Simulation summary

HSE06 run on BaNd2Ti3O10 (space group P21/m) (remark: it relaxed far from the starting structure) finished: cell length a = 7.670 Å, b lattice parameter = 7.594 Å, c = 14.492 Å, ∠(a, c) = 97.64 degrees
LAK run on AlOCl (aluminum chloride oxide) (space group Pmmn, orthorhombic) finished: cell length a = 3.161 Å, b lattice parameter = 3.618 Å, c = 7.848 Å [measured: a = 3.61, b = 3.62, c = 7.67 Å (diffraction, on the paper's own axes)]
rev-vdW-DF2 run on half-Heusler NiSbY finished: cell length a = 6.325 Å [measured: a = 6.312 Å (diffraction)]
r²SCANh run on AsRb3S11Ta2 (space group Cc, monoclinic) finished: cell length a = 14.598 Å, b lattice parameter = 13.123 Å, c = 9.736 Å, ∠(a, c) = 98.69 degrees
vdW-DF2 run on F6GdK3 (space group P2_1/c, monoclinic) finished: cell length a = 6.432 Å, b lattice parameter = 6.715 Å, c = 11.044 Å, ∠(a, c) = 124.06 degrees [measured: a = 6.376, b = 6.592 Å (single crystal, single-crystal X-ray diffraction, on the paper's own axes)]
LDA run on orthorhombic perovskite NaO3Os finished: cell length a = 5.316 Å, b lattice parameter = 7.446 Å, c = 5.238 Å [measured: a = 5.338, b = 5.383, c = 7.582 Å (orthorhombic perovskite, single crystal, Pbnm setting, single-crystal XRD, on the paper's own axes)]
vdW-DF3-opt2 run on AgTi2 (space group I4/mmm, tetragonal) finished: cell length a = 2.910 Å, c = 11.932 Å [measured: a = 2.96, c = 11.85 Å (MoSi2 type (C11b), converted to the accepted unit cell)]
r²SCAN run on trirutile cobalt(II) antimonate finished: cell length a = 4.662 Å, c = 9.328 Å [measured: a = 4.65, c = 9.276 Å (trirutile)]
r²SCAN run on orthorhombic GeS2 (space group Fdd2) finished: cell length a = 11.673 Å, b lattice parameter = 22.712 Å, c = 7.280 Å [measured: a = 11.66, b = 22.34, c = 6.86 Å (diffraction, on the paper's own axes)]
optB86b-vdW run on GeLi2PbS4 (space group I-42m, tetragonal) finished: cell length a = 6.526 Å, c = 7.796 Å [measured: a = 6.522, c = 7.76 Å (tetragonal, 173 K)]
revPBE+D3 run on CeIn3 (space group Pm-3m) finished: cell length a = 4.628 Å [measured: a = 4.689 Å (Cu3Au type)]
optB86b-vdW run on spinel iron thiochromite (space group Fd-3m, cubic) finished: cell length a = 9.826 Å [measured: a = 9.998 Å (spinel)]
r²SCAN run on rock salt tantalum(IV) carbide finished: cell length a = 4.465 Å [measured: a = 4.455 Å (rock-salt (B1), most probable value of several determinations)]
r²SCAN+D4 run on TiCl4 (tetrachlorotitanium) (space group P2_1/c, monoclinic) finished: cell length a = 9.686 Å, b lattice parameter = 6.482 Å, c = 9.706 Å, ∠(a, c) = 102.05 degrees
PBEsol run on CaMgSi (calcium magnesium silicide) (space group Pnma, orthorhombic) finished: cell length a = 7.392 Å, b lattice parameter = 4.393 Å, c = 8.240 Å [measured: a = 7.482, b = 4.432, c = 8.313 Å (on the paper's own axes)]
BEEF-vdW run on Cs3As (tricesium arsenide) (space group P6_3cm, hexagonal) finished: cell length a = 11.255 Å, c = 11.575 Å [measured: a = 10.783, c = 11.147 Å (293 K, diffraction)]
r²SCAN+D4 run on B2 RuZr finished: cell length a = 3.254 Å [measured: a = 3.25 Å (CsCl type)]
r²SCAN run on Tl3AsSe3 (thallium arsenic selenide) (space group R3m, rhombohedral) finished: cell length a = 10.077 Å, c = 7.193 Å [measured: a = 9.8, c = 7.08 Å]
r²SCAN+D4 run on CeCoIn5 (space group P4/mmm, tetragonal) finished: cell length a = 4.615 Å, c = 7.469 Å [measured: a = 4.613, c = 7.551 Å (tetragonal)]
PBE run on LiNO3 (space group R-3c) finished: cell length a = 4.760 Å, c = 15.457 Å [measured: a = 4.692, c = 15.206 Å (calcite type (NaNO3 structure), hexagonal cell, 293 K)]
PBE run on HgIn2S4 (mercury thioindate) (space group Fd-3m, cubic) finished: cell length a = 11.050 Å [measured: a = 10.83 Å (spinel)]
r²SCAN+D4 run on delta-NbNi3 finished: cell length a = 4.206 Å, b lattice parameter = 5.051 Å, c = 4.502 Å [measured: a = 4.26, b = 5.116, c = 4.565 Å (diffraction, on the paper's own axes)]
SCAN run on spinel CdCr2S4 (space group Fd-3m) finished: cell length a = 10.265 Å [measured: a = 10.21 Å (spinel)]
r²SCANh run on tetragonal PbTiO3 (space group P4mm) finished: cell length a = 3.831 Å, c = 4.491 Å [measured: a = 3.904, c = 4.151 Å (tetragonal)]